formula, space group, system, method, remark, atomic volume [Å³ per atom], experiment
Ge2O8SiZr, "Cmmm, #65", -1.6% isotropic strain within the (001) plane, DFT (PBEsol), -, 10, -
CaCdZn6S8, P-42m, -, DFT (PBE), -, 22, -
Cl4Ti, "P2/c, #13", -1.6% isotropic strain within the (001) plane, PBE+D3(BJ), -, 24, "unstrained Cl4Ti (P21/c): volume = 29.62 Å³/atom (150 K, diffraction)"
Al4C2Ge, "R3m, #160", -, PET-OMat-S (machine-learned potential), -, 14, -
C5Si3Ti2, "R3m, #160", +2.4% isotropic strain within the (0001) plane, DFT (PBEsol), -, 12, -
AuSn4, "Ccce, #68", -, PET-MAD-S 1.6 (machine-learned potential), -, 26, AuSn4 (Aea2): volume = 24.84 Å³/atom (diffraction)
O2Sn, "P42/nmc, #137", -, DFT (PBE), -, 12, O2Sn (P42/mnm): volume = 11.92 Å³/atom (diffraction)
h-BN, "P63/mmc, #194", +3% [1-100] uniaxial strain, r2SCAN+rVV10, -, 9, unstrained BN (P63/mmc): volume = 9.04 Å³/atom (diffraction)
1T-HfS2, "P-3m1, #164", +3% isotropic strain within the (0001) plane, CHGNet 0.3.0+D3(BJ) (machine-learned potential), -, 23, -
MgCuF3, P2/m, -, DFT (PBE), -, 13, -
sphalerite-type CdSe, -, -, SevenNet-l3i5 (machine-learned potential), -, 30, CdSe (P63mc): volume = 28.05 Å³/atom (diffraction)
ordered Ba0.5Sr0.5O, "P4/mmm, #123", 12 GPa, PET-OMAD-S (machine-learned potential), -, 17, -
GeO2, "Fddd, #70", -, DFT (PBE), -, 17, GeO2 (P42/mnm): volume = 9.21 Å³/atom (diffraction)
Co3TaTi2, "Cm, #8", -2.4% [001] uniaxial strain, EAM (force field), -, 14, -
AlIn2P3, "I-4m2, #119", -, PBE+D3(BJ), -, 24, -
NbTe2, "R3m, #160", 8 GPa, DFT-LDA, -, 22, NbTe2 (C2/m) at ambient pressure: volume = 26.20 Å³/atom (diffraction)
anatase-type ZrO2, I41/amd, -1.5% uniaxial strain along [001], PET-OMat-S+D3(BJ) (machine-learned potential), -, 14, "unstrained ZrO2 (P21/c): volume = 11.73 Å³/atom (298 K, diffraction)"
Ba2O6ScTa, "P4/mmm, #123", +0.5% [100] uniaxial strain, rSCAN, -, 14, -
O5TiW, "I4mm, #107", -, DFT (PBE), -, 18, -
Na2H3CO4F, "P21/m, #11", +1% isotropic strain within the (010) plane, DFT (PBEsol), -, 10, -
SmAuSi, P4/nmm, -, DFT (PBE), -, 22, -
Al6Cu2Mn3Ni, "P2/m, #10", 4.5 GPa, DFT (PBE), -, 13, -
ordered Zr0.25Ti0.75O2, "P-4m2, #115", -, GFN1-xTB (tight binding), -, 11, -
cubic perovskite Br3CsPb, -, -, MACE-MPA-0 (machine-learned potential), -, 43, volume = 40.45 Å³/atom (diffraction)
SSb2SeTe, "R3m, #160", -, PBE+D3, -, 28, -
Pd2Si, "Pnma, #62", -, SevenNet-0 (machine-learned potential), -, 15, Pd2Si (P-62m): volume = 13.94 Å³/atom (diffraction)
wurtzite BeO, "P63mc, #186", +1% isotropic strain within the (0001) plane, MACE-MPA-0 (machine-learned potential), -, 7, unstrained BeO (P63mc): volume = 6.90 Å³/atom (diffraction)
CdHgSe4Zn2, "P3m1, #156", +2% isotropic strain within the (11-20) plane, DFT (PBE), -, 27, -
AlMn, "P4/mmm, #123", -, r2SCAN meta-GGA, not the ground state; doubtful: it relaxed to a cell whose proportions differ from the given one's by over 8%, 14, -
L10 GaMn, -, -, DFT (PBEsol), -, 13, -
Li2NiCo3O8, R3m, -, DFT (PBE), -, 9, -
La2Y2N3F3, Pm, -, r2SCAN meta-GGA, -, 16, -